Computed values

1. Li6SbBi [R-3m, No. 166], Mg(Li) (next to 1 Bi, 10 Li and 3 Sb), biaxially strained by -0.5% in the (0001) plane ({111} in cubic notation), substituted fraction 1/24: hybrid DFT (HSE06) theoretical width of the largest electronic gap close to EF 0.738 eV, theoretical electronic gap between occupied and empty levels 0.000 eV
2. Ti2Ga [P63/mmc, No. 194], Ge(Ga), 1 of 12 replaced: PET-OMat-S (machine-learned potential) substitutional energy -0.51 eV
3. CdCl2-type cadmium bromide, 2D sheet, 3 ML: PBE+D3(BJ) valence band maximum below the vacuum level 7.18 eV
4. Ta2W2Se7Te [Cm]: MACE-MPA-0 (machine-learned potential) (remark: doubtful: it includes the strain energy of another functional's geometry) formation energy from the elements -0.61 eV atom⁻¹
5. SiGe3N4O2 [P1, No. 1]: DFT (PBEsol) transverse acoustic velocity vT in polycrystalline form 4.037 km/s, θD^el 559.3 K
6. ordered Sn0.5Si0.5O2 [Cmmm, No. 65], v(Si) (q = 0), 24-atom host supercell: DFT (r2SCAN) net spin magnetic moment per cell 4 Bohr magnetons, largest on-site spin moment 0.532 Bohr magnetons
7. HfSnS4 [P-3m1, No. 164]: PBE+D3(BJ) a 3.637 Å, c lattice constant 11.56 Å
8. rutile hafnia, v(Hf) (q = 0), 24-atom host supercell: DFT (PBE) mean radial displacement of the defect's first coordination shell (positive outward) 0.213 Å, largest displacement magnitude among host-lattice atoms 0.477 Å
9. Co3Ir(0001) [P63/mmc, No. 194], film thickness 8.2 Å: DFT (PBEsol) magnetization M 1.42 μB per atom
10. Y2ScAlN4 [I4/mmm, No. 139]: PET-OMat-S+D3(BJ) (machine-learned potential) formation energy from the elements -1.57 eV atom⁻¹
11. B1 lead telluride, v(Te) (q = 0), supercell size: 32 atoms, chemical potential limit: Pb-rich: MACE-MPA-0 (machine-learned potential) energy of formation 0.81 eV
12. α-cristobalite germania(001), film thickness 5.5 Å: DFT (PBE) mean distance to the closest neighbouring atom 1.714 Å, film thickness measured between the outermost atomic centers 5.242 Å, shortest interatomic contact 1.640 Å
13. zinc-blende Si0.5Ge0.5: GW (G0W0@PBE) theoretical Eg 1.03 eV [measured: Si0.5Ge0.5 (alloy, amorphous): optical gap 1.43 eV (film, hydrogenated a-Si,Ge:H, about 50 at.% Ge, magnetron sputtered, Tauc plot)]
14. Zn4Te3Se [P-43m]: DFT (PBEsol) mean atomic volume 26.5 A^3/atom
15. Au [Im-3m], (111) surface, 4.8 Å film: DFT (PBE) γ_surf 0.88 J/m^2 [measured: Au (Fm-3m): mean surface energy 1.4 J/m² (solid-vapor)]
16. ScGa2AlO6 [R3]: DFT (PBE) (remark: doubtful: it includes the strain energy of another functional's geometry) formation energy from the elements -2.48 eV atom⁻¹
17. Li2PdH4 [I4/mmm, No. 139]: hybrid DFT (HSE06) theoretical Eg^dir 3.330 eV
18. Al3GaN2P2 [P3m1, No. 156]: r2SCAN+D3(BJ)-ATM (remark: doubtful: the cell and its end members may not have kept one structure) formation energy referenced to the P3m1 phases of Al2NP and Ga2NP 33.30 meV/atom
19. beta-zirconium nitride chloride: r2SCAN+rVV10 conduction-band effective mass 0.81 m_e
20. HfZrS4 [P2/m], sheet, 1 layer: optB88-vdW CBM depth below vacuum 5.36 eV
21. fcc copper, Ag(Cu), 1 of 27 replaced: DFT (PBEsol) DOS within ~0.4 eV of EF 0.284 states/eV per atom
22. WPb2(0001) [P6222, No. 180], film thickness 12.6 Å: DFT (PBEsol) mean distance to the closest neighbouring atom 2.855 Å, film thickness measured between the outermost atomic centers 10.60 Å, shortest interatomic contact 2.694 Å
23. zinc-blende ZnS [F-43m], (110) surface, 7.6 Å film: HSE06+D3(BJ) CBM depth below vacuum 3.05 eV [measured: electron affinity 3.8 eV ((110) face, photoemission ionisation energy minus band gap)]
24. Pb3SnO4 [Pmm2, No. 25], 2D sheet, 2 ML: DFT (LDA) (remark: doubtful) valence band maximum below the vacuum level 4.99 eV
25. Ta3Zr2NbN3 [Cm, No. 8]: DFT (PBE) theoretical Eg 0.00 eV
26. half-Heusler ScPdSb(110), film thickness 6.7 Å: DFT (PBEsol) (remark: doubtful) workfunction 4.04 eV
27. Pt3Au2Ag [Amm2, No. 38]: WC theoretical Eg 0.00 eV
28. B2 IrAl, v(Ir) (q = 0), supercell size: 32 atoms, chemical potential limit: Ir-rich: PET-OMat-S (machine-learned potential) energy of formation 1.51 eV
29. TiSiC2(11-20) [R3m, No. 160], film thickness 6.3 Å: DFT (PBEsol) valence band maximum below the vacuum level 4.30 eV
30. NaInS2 [R-3m]: DFT (PBEsol) mean atomic volume 20.7 A^3/atom [measured: volume 20.76 Å³/atom (diffraction)]
31. ordered HfSe0.75S1.25 [Cm, No. 8]: PBE+D3(BJ) average spacing between adjacent layers 5.924 Å
32. SiGe2N4 [I-42d, No. 122], Sb(Ge), 1 of 8 replaced: DFT (r2SCAN) net spin magnetic moment per cell 0.925 Bohr magnetons, largest on-site spin moment 0.178 Bohr magnetons